First-principles data

T′-CuNd₂O₄
functional: DFT (r2SCAN)
volume: 13.7 A^3/atom
measured: volume 13.45 Å³/atom (20 K, diffraction)